Calculated properties

Task: estimate the r2SCAN+rVV10 result for Ca2Zn3Ge (P-6m2).
Answer: modulus of elasticity in shear 36 GPa and Young modulus 88 GPa

Q: What does DD-RSH-CAM with spin-orbit coupling give for chalcopyrite lithium aluminum telluride?
A: The calculated bandgap is 3.31 eV.

Task: estimate the r2SCAN+rVV10 result for antiperovskite Ca3PbO.
Answer: B0 60 GPa

Q: What does HSE06+D3 give for diarsenic trisulfide (P-1, triclinic)?
A: The mean atomic volume is 23.1 Å3/atom.
Measurements on it find a volume of 24.42 Å³/atom (diffraction).

Task: estimate the r2SCAN+DMFT at 600 K with a fixed double counting result for Sr2Ni9Ga intermetallic (Cmmm, orthorhombic) (double counting: fixed, kelvin: 600).
Answer: minimum of the magnetic-ion character at the VBM and at the CBM (DMFT, 0 if gapless or if the gap is set by a wide band) 0.00 %

Q: What does optB86b-vdW give for Rb2AgBiF6 (rubidium silver bismuth fluoride) (Fm-3m, cubic)?
A: The magnetization M is 0.00 μ_B/atom.

Q: What does DFT-r2SCAN give for a (311)-oriented surface of Ti2CuGa intermetallic (P4/mmm, tetragonal)?
A: The γ_surf is 1.97 J m⁻².

Q: What does DFT-HSE06 give for calcium metavanadate (C2/m, monoclinic)?
A: The calculated smallest valence-to-conduction band separation at the same k-point is 4.52 eV.

Task: estimate the DFT-r2SCAN result for a (21-30)-oriented surface of OsSb (osmium antimonide) (P63/mmc, hexagonal).
Answer: γ_surf 1.30 J m⁻²

Task: estimate the DFT-r2SCAN result for He_{i} in ScFeC2 (scandium iron carbide) (P4/nmm, tetragonal) (remark: in a cell of 32 atoms).
Answer: binding energy of a single interstitial He atom -3.49 eV and effective volume of one added helium atom 7.6 Å^3

Task: estimate the HSE06+D3 result for Li2CdGeS4 (Pmn21, orthorhombic).
Answer: calculated smallest valence-to-conduction band separation at the same k-point 3.63 eV, calculated band gap in the presence of spin-orbit coupling 3.61 eV, mass density 3.36 g/cc and ΔE vs. competing phases -13 meV atom⁻¹
Measurements on it find a band gap of 3.15 eV and a band gap of 3.15 eV.

Q: What does r2SCAN+rVV10 give for LaPd2Sb2 (lanthanum palladium antimonide) (P4/nmm, tetragonal)?
A: The formation energy is -0.96 eV per atom.

Q: What does DFT-r2SCAN give for V_{Zn}^{×} in TiIrZn2 intermetallic (Fm-3m, cubic) (in the zinc-rich limit)?
A: The energy of formation is -1.15 eV.

Task: estimate the r2SCAN+rVV10 result for Sc2IrAg intermetallic (Fm-3m, cubic).
Answer: mean atomic volume 17.8 Å3/atom

Task: estimate the r2SCAN+U result for V_{O}^{×} in ferrous titanate (Cc, monoclinic) (in the oxygen-rich limit).
Answer: energy of formation 5.73 eV

Q: What does DFT-r2SCAN give for Mn3Ru2Si3 (manganese ruthenium silicide) (P63/mcm, hexagonal)?
A: The magnetization M is 0.00 μ_B/atom.

Task: estimate the r2SCAN+rVV10 result for a (103)-oriented surface of CsCd4As3 (cesium cadmium arsenide) (P4/mmm, tetragonal).
Answer: γ_surf 0.45 J m⁻²

Q: What does DFT-r2SCAN give for Y3AgN (yttrium silver nitride) (Imma, orthorhombic)?
A: The modulus of elasticity in shear is 46 GPa and the Young modulus is 117 GPa.

Task: estimate the DFT-HSE06 result for LiDyO2 (P21/c) (remark: 4f levels left out).
Answer: calculated smallest valence-to-conduction band separation at the same k-point 5.61 eV

Task: estimate the HSE06+D3 result for Cu3TaTeSe2S (Cm, monoclinic).
Answer: magnetization M 0.00 μ_B/atom

Task: estimate the DFT-r2SCAN result for SrRh6B4 (strontium rhodium boride) (P6/mmm, hexagonal).
Answer: modulus of elasticity in shear 93 GPa and Young modulus 241 GPa

Task: estimate the DFT-r2SCAN result for Al_{i} in Zr8C4O3 (C2/m, monoclinic).
Answer: Δμ_tot of the cell upon incorporation of a single Al atom 0.00 Bohr magnetons

Q: What does r2SCAN+rVV10 give for BaGaBi2 (I4/mmm)?
A: The formation energy is -0.56 eV per atom.

Q: What does DFT-r2SCAN give for the (100) surface of Gd4Sb3 (I-43d) (remark: on the second side of (100), nearest to Gd)?
A: The EFS(H2 dissociation, adjacent fragments, r²SCAN) is -1.63 eV.

Q: What does DFT-r2SCAN give for ErNiSi2 (erbium nickel silicide) (Cmcm, orthorhombic) (remark: 4f levels left out)?
A: The calculated bandgap is 0.00 eV.

Task: estimate the DFT-r2SCAN result for α-cesium perrhenate.
Answer: magnetization M 0.00 μ_B/atom

Q: What does DFT-r2SCAN give for the (010) surface of LiGdMo2O8 (P2/c)?
A: The γ_surf is 0.38 J m⁻².

Task: estimate the DFT-r2SCAN result for V5GeSi2 (I4/mcm, tetragonal).
Answer: formation energy -0.53 eV per atom

Task: estimate the DFT-r2SCAN result for Ca2Pd2Ag intermetallic (Immm, orthorhombic).
Answer: mean atomic volume 21.8 Å3/atom

Task: estimate the DD-RSH-CAM with spin-orbit coupling result for 10H-zinc(II) sulfide.
Answer: calculated bandgap 4.06 eV
Experiment gives ZnS (phase not stated) a band gap of 3.66 eV (300 K, direct).

Q: What does DFT-r2SCAN give for a (101)-oriented surface of Pb4InTe5 (lead indium telluride) (C2/m, monoclinic)?
A: The r2SCAN molecular adsorption energy of H2O is -0.38 eV.

Q: What does r2SCAN+rVV10 give for a (10-12)-oriented surface of La5Pb3 intermetallic (P63/mcm, hexagonal)?
A: The γ_surf is 0.91 J m⁻².